DFT results

Task: estimate the GGA-PBEsol result for Ga6PN5 (space group Cm).
Answer: volumetric mass density 5.513 g/cm³, mean distance to the closest neighbouring atom 1.792 angstrom, unit-cell parameter a 5.654 angstrom, lattice constant b 9.810 angstrom, c lattice constant 5.934 angstrom and lattice angle β of the conventional cell 108.1 °

Task: estimate the PW91 result for the (010) surface of ordered NiGe0.5Si0.5 (space group #11) (film 5.1 angstroms in thickness).
Answer: electronic density of states near the Fermi level (within about 0.2 eV) 0.543 states/eV per atom

Task: estimate the r²SCAN+D3(BJ) result for a Se_{Au}⁰ center (4-fold site) in beta-AuSe (in the selenium-rich limit, using a cell of 36 atoms) (remark: doubtful: it includes the strain energy of another functional's geometry).
Answer: energy of formation 0.66 eV

Q: What does HSE06@PBE give for the (0001) surface of alpha-quartz SiO2 (film 5.5 angstroms in thickness)?
A: The valence band maximum below the vacuum level is 9.63 eV.
Experiment gives SiO2 (amorphous) an ionisation energy of 9.4 eV.

Q: What does GGA-PBE give for the (111) surface of fluorite CdF2 (space group Fm-3m) (12.7 Å film)?
A: The CBM depth below vacuum is 5.26 eV.
In experiments on CdF2 (fluorite, Fm-3m), the electron affinity is 4 eV (single crystal, photoemission yield).

Task: estimate the PET-OMat-S (machine-learned potential) result for ZnK3Cs3Se4 (space group #186).
Answer: formation energy from the elements -1.06 eV per atom

Q: What does GGA-PBEsol give for an O_{i}⁰ center in Ag2O (space group #134) (+1.5% biaxial (001) strain, 24-atom supercell, Ag-rich conditions)?
A: The energy of formation is 0.94 eV.

Q: What does GGA-PBE give for a N_{O} center in AgO (space group #131) (with 12.5% nitrogen)?
A: The electronic density of states near the Fermi level (within about 0.4 eV) is 0.440 states/eV per atom.

Task: estimate the rev-vdW-DF2 result for a Zr_{Ti} center in ordered Hf0.75Ti0.25N (space group #221) (1 of 4 replaced).
Answer: electronic density of states near the Fermi level (within about 0.4 eV) 0.339 states/eV per atom

Q: What does GGA-PBE give for the (010) surface of HfTiN (space group Cmmm) (15.0 Å film)?
A: The vacuum work function is 3.55 eV.

Task: estimate the optB88-vdW result for the (10-10) surface of Sn4CuPd3 (space group #164) (film 3.6 angstroms in thickness) (remark: doubtful: it includes the strain energy of another functional's geometry).
Answer: surface energy 1.02 J/m²

Task: estimate the GGA-PBE result for Si substituting for P (site 2 of 2) in In3P2As (space group P3m1) (1 in 8).
Answer: calculated highest occupied to lowest unoccupied eigenvalue gap 0.000 eV

Task: estimate the GGA-PBE result for the (11-20) surface of ordered In0.5Ga0.5P0.5As0.5 (space group #160) (film 8.3 angstroms in thickness).
Answer: surface energy 0.54 J/m²

Task: estimate the HSE06@PBE result for an isolated sheet of alpha-GeS (layer count 2).
Answer: calculated Eg^dir 2.108 eV
In experiments on bulk GeS (Pnma), the smallest direct gap is 1.7 eV (single crystal, 20 K, photoreflectance).

Q: What does PBE0@PBE give for an isolated sheet of CdI2-type MgCl2 (layer count 4)?
A: The CBM depth below vacuum is 1.59 eV.

Q: What does MACE-MPA-0 (machine-learned potential) give for Ti6BSi2 (space group #189)?
A: The formation energy from the elements is -0.66 eV per atom.